vdW-DF-cx run on hexagonal ZnZr2 [P63/mmc, No. 194] finished: density of states within about 0.2 eV of the Fermi level = 1.458 states/eV per atom
AM05 run on tetragonal CuTiZr2 [P4/mmm, No. 123], (100) in-plane biaxial strain of +3%, no out-of-plane cell relaxation finished: density of states within about 0.2 eV of the Fermi level = 0.899 states/eV per atom, mean Fermi velocity = 2.638 10⁵ m/s
PBEsol run on LN-type SnZnO3, (11-20) in-plane biaxial strain of +1% (remark: doubtful) finished: static dielectric constant = 17
WC run on orthorhombic ordered In0.25Ga0.75N [Amm2, No. 38], (001) in-plane biaxial strain of +2% finished: calculated band gap = 0.8 eV [measured: In0.25Ga0.75N (alloy, wurtzite, P63mc): band gap 2.71 eV (film, spectroscopic ellipsometry)]
PBEsol run on L12 TiIr3 [Pm-3m] (remark: without LO-TO splitting) finished: highest zone-center phonon frequency = 217 cm⁻¹
MS1 run on tetragonal Cd4GeS5 [I4/mmm, No. 139] finished: volume = 21 Å³ per atom
HSE06 run on orthorhombic AgRhMo2 [Pmmm, No. 47] (remark: without LO-TO splitting) finished: highest zone-center phonon frequency = 237 cm⁻¹
PET-MAD-S 1.6 (machine-learned potential) run on cubic PbHgMg2 [Fm-3m, No. 225] finished: lowest optical phonon at the zone centre (negative if imaginary) = 49.35 cm⁻¹
r2SCAN+rVV10 run on orthorhombic NbGaO4 [Pnc2, No. 30] (remark: doubtful) finished: hole mass (harmonic mean over directions) = 2.066 m_e
PBEsol run on K2NiF4-type ZnRb2F4 (remark: without LO-TO splitting) finished: highest zone-center phonon frequency = 360 cm⁻¹
OFR2 run on A15 PdTi3 (remark: doubtful: it includes the strain energy of another functional's geometry) finished: formation energy = -0.3 eV per atom
PBEsol run on Sc2TiZn3 [Cmmm] finished: lowest optical phonon at the zone centre (negative if imaginary) = 36.53 cm⁻¹
PET-OMat-S (machine-learned potential) run on tetragonal CoFe2Ge [P4/mmm, No. 123], (100) in-plane biaxial strain of +1%, no out-of-plane cell relaxation finished: lowest optical phonon at the zone centre (negative if imaginary) = 142.7 cm⁻¹
PBEsol on HSE06 bands with spin–orbit coupling run on tetragonal GaYN2 [P-4m2, No. 115], [100] axis strained uniaxially by -0.5% (remark: doubtful) finished: electron mobility at 300 K (mean over directions) = 618.2 cm²/(V s), electron mobility at 300 K (along the stress) = 586.3 cm²/(V s), electron mobility at 300 K (across the stress, on average) = 634.2 cm²/(V s)
PBEsol run on orthorhombic RbO2Cl [Cmcm, No. 63], applied [001]–[100] shear of +5.4% (remark: without LO-TO splitting) finished: highest zone-center phonon frequency = 804 cm⁻¹
r2SCAN run on Mg2SSe [I-42d], -3% biaxial strain in the (001) plane finished: volume = 24 Å³ per atom
r2SCAN run on monoclinic AgRh2La2 [P2/m, No. 10] finished: lowest optical phonon at the zone centre (negative if imaginary) = 43.05 cm⁻¹
MS-B86bl run on trigonal GaInSSe [P3m1, No. 156], (0001) in-plane biaxial strain of +1.5% finished: calculated band gap = 0.7 eV
PBEsol run on Zr4GaSi [I422] finished: elastic constant C33 = 215.0 GPa, elastic constant C44 = 100.3 GPa, Drude plasma energy (mean over directions) = 4.011 eV, Drude plasma energy (in the basal plane) = 3.601 eV, Drude plasma energy (along c) = 4.726 eV, resistivity times mean free path, ρλ (mean over directions) = 12.79 10⁻¹⁶ Ω m²
LDA run on rhombohedral CdPb4Se2Te3 [R3m, No. 160] (remark: doubtful: it includes the strain energy of another functional's geometry) finished: formation energy = -0.4 eV per atom
r2SCAN run on TaIn2 [P4/mmm] finished: density of states within about 0.4 eV of the Fermi level = 0.382 states/eV per atom, highest zone-centre vibration of the computed cell = 181.7 cm⁻¹
TM run on ZnO [P3m1] finished: calculated band gap = 0.6 eV [measured: ZnO (wurtzite, P63mc): band gap 3.37 eV]
TPSS run on AgAl [P42/mmc] finished: calculated band gap = 0.0 eV
WC run on orthorhombic In3MgNi2Rh2 [Fmmm, No. 69] (remark: doubtful: it includes the strain energy of another functional's geometry) finished: energy of mixing from RhNiMg2 and RhNiIn2 in the P4/mmm structure = -50.39 meV/atom